Computed values

Task: estimate the HISS result for Pd₆Sc₂ZrMg₃ (Immm).
Answer: cell volume per atom 17.1 Å^3/atom

Task: estimate the optB88-vdW result for H₆O₂ICl (R3m) (-3% isotropic strain within the (0001) plane) (remark: doubtful: it relaxed to a cell whose proportions differ from the given one's by over 8%).
Answer: lowest zone-center optical phonon frequency (negative if imaginary) 85.71 cm-1

Q: What does AM05 give for ordered PtGa₀.₂₅Al₀.₇₅ (P4/mmm) (remark: doubtful: it includes the strain energy of another functional's geometry)?
A: The formation energy from the elements is -0.82 eV/atom.

Q: What does r2SCANh give for ordered CdS₀.₆Se₀.₂Te₀.₂ (R3m)?
A: The cell volume per atom is 27.7 Å^3/atom.

Q: What does hybrid DFT (HSE06) give for InScCO (R3̄m)?
A: The theoretical energy band gap is 0.63 eV.

Task: estimate the r2SCAN+D3(BJ) result for TiBaF₆ (Cmme).
Answer: theoretical energy band gap 4.55 eV

Q: What does DFT-PBEsol give for GaRuMg (Pmmm) (remark: without LO-TO splitting)?
A: The highest phonon wavenumber at q = 0 (without LO–TO splitting) is 319 cm-1.

Task: estimate the r2SCAN+rVV10 result for ZrSiTe (P4/nmm).
Answer: mean density of states in a window of roughly ±0.4 eV centred on EF 0.212 states/eV per atom

Q: What does r2SCAN+D3(BJ) give for Al₃RhS₆ (R3̄)?
A: The cell volume per atom is 17.2 Å^3/atom.

Task: estimate the DFT (r2SCAN) result for AgBaC₂ (P4/mmm).
Answer: D_calc 5.798 g cm⁻³, average nearest-neighbor distance ⟨dNN⟩ 2.322 angstrom, lattice constant a 4.159 angstrom, cell parameter along the c axis 4.457 angstrom and ⟨d⟩ from the C site to its 2 NNs 2.080 angstrom

Q: What does r2SCAN+D3(BJ) give for 2H-WSe₂ (P6₃/mmc) (applied [112̄0]–[11̄00] shear of +3.6%)?
A: The lowest zone-center optical phonon frequency (negative if imaginary) is 21.79 cm-1.

Q: What does hybrid DFT (HSE06) give for Ca₃Se₂Te (P3̄m1) (under an applied pressure of 3 GPa)?
A: The theoretical direct gap Eg,dir is 3.142 eV.

Q: What does DFT-PBEsol give for Ba2CaB2Se6 (C2/m) (remark: doubtful)?
A: The hole effective mass mh* harmonically averaged over directions is 0.538 m_0.

Task: estimate the hybrid DFT (HSE06) result for ordered Cd₀.₇₅Zn₀.₂₅O (P4̄3m) (-1% isotropic strain within the (110) plane).
Answer: theoretical direct gap Eg,dir 1.209 eV, energy relative to the unstrained structure 1.358 meV per atom and direction-averaged in-plane stress σip (positive for tension) -1.425 GPa
In experiments on unstrained Cd0.75Zn0.25O (alloy, Fm-3m), the optical gap is 2.8 eV.

Q: What does DFT (r2SCAN) give for TiIn₂H₆ (C2/m) (remark: doubtful: it includes the strain energy of another functional's geometry)?
A: The formation energy from the elements is 0.17 eV/atom.

Task: estimate the DFT-PBEsol result for ordered Ge₀.₅Si₀.₅MoSb (P4̄m2).
Answer: lowest zone-center optical phonon frequency (negative if imaginary) 105.6 cm-1

Q: What does DFT (r2SCAN) give for AgPtW (P4/nmm) (-1.2% isotropic strain within the (001) plane) (remark: without LO-TO splitting)?
A: The highest phonon wavenumber at q = 0 (without LO–TO splitting) is 219 cm-1.

Q: What does DFT (r2SCAN) give for L12 Rh₃V (+2.4% strain along [001], no Poisson relaxation)?
A: The average nearest-neighbor distance ⟨dNN⟩ is 2.668 angstrom, the minimum first-shell distance around V is 2.668 angstrom and the largest V–ligand distance in the first coordination shell is 2.701 angstrom.

Task: estimate the DFT-PBEsol result for ordered Mg₀.₅Zn₀.₅O (P4/mmm) (under an applied pressure of 15 GPa).
Answer: lowest zone-center optical phonon frequency (negative if imaginary) 194.7 cm-1, mean phonon thermal conductivity κph at a temperature of 300 K 34.90 W/(m·K), κL perpendicular to c at 300 K 35.23 W/(m·K), lattice thermal conductivity κL along c at 300 K 34.25 W/(m·K) and directionally averaged lattice thermal conductivity at 300 K without isotope scattering 36.56 W/(m·K)

Q: What does DFT-PBEsol give for NiAuTe₂ (R3̄m)?
A: The direction-averaged ρλ is 8.731 10⁻¹⁶ Ω m², the resistivity–mean free path product in the basal plane is 8.014 10⁻¹⁶ Ω m², the c-axis resistivity scaling figure of merit (ρ0λ) is 10.63 10⁻¹⁶ Ω m², the isotropic Poisson ratio (VRH) is 0.405, the longitudinal sound velocity vl (polycrystalline) is 3.481 km s⁻¹ and the vt (polycrystal) is 1.390 km s⁻¹.

Q: What does MS-PBEl give for Ta4Mo3 (I4/mmm)?
A: The theoretical energy band gap is 0.00 eV.

Q: What does optPBE-vdW give for InLu (P4/mmm)?
A: The cell volume per atom is 25.2 Å^3/atom.

Q: What does DFT (r2SCAN) give for PtNi₂Co₆Ti₃ (C2/m) (remark: doubtful)?
A: The formation energy from the elements is -0.35 eV/atom.

Q: What does MACE-MPA-0 (machine-learned potential) give for YPt2Ag3 (Imm2)?
A: The shear modulus (VRH average) is 40.90 GPa, the Young's modulus (Voigt–Reuss–Hill average) is 109.9 GPa, the isotropic Poisson ratio (VRH) is 0.343, the longitudinal sound velocity vl (polycrystalline) is 3.822 km s⁻¹, the vt (polycrystal) is 1.867 km s⁻¹ and the Debye temperature derived from elastic moduli is 234.3 K.

Q: What does DFT (LDA) give for Mo₂WSe₂Te₄ (P6̄m2) (-3% isotropic strain within the (0001) plane)?
A: The cell volume per atom is 22.1 Å^3/atom.

Q: What does DFT (r2SCAN) give for BiScCd₂O₆ (R3)?
A: The lowest zone-center optical phonon frequency (negative if imaginary) is 93.32 cm-1.

Task: estimate the PBEsol+DMFT result for Ti₂TaHfN₄ (I4/mmm).
Answer: largest persistent d-electron local moment in the paramagnet 0.143 Bohr magnetons, largest instantaneous d-shell moment m_inst 1.462 Bohr magnetons and quasiparticle mass renormalisation 1.164

Task: estimate the r2SCAN-L result for Al₃CuRuPt (Pmm2).
Answer: theoretical energy band gap 0.00 eV

Task: estimate the DFT (r2SCAN) result for Pd2Au (Immm).
Answer: electrical resistivity at 300 K 8.1 μΩ cm

Q: What does MACE-MPA-0 (machine-learned potential) give for Li₅NaO₆ (Cm)?
A: The highest Γ-point phonon frequency of the simulation cell is 828.7 cm-1 and the excess enthalpy over a mechanical mixture of C2/m LiO and C2/m NaO is 19.07 meV per atom.

Q: What does PET-OMat-S (machine-learned potential) give for VMn3Ga2C2 (P3m1)?
A: The single-crystal elastic constant C44 is 107.1 GPa, the isotropic Poisson ratio (VRH) is 0.246, the longitudinal sound velocity vl (polycrystalline) is 6.446 km s⁻¹, the vt (polycrystal) is 3.740 km s⁻¹ and the Debye temperature derived from elastic moduli is 549.7 K.

Task: estimate the PET-OMAD-S (machine-learned potential) result for TlPd₇ (I4/mmm).
Answer: lowest zone-center optical phonon frequency (negative if imaginary) 86.20 cm-1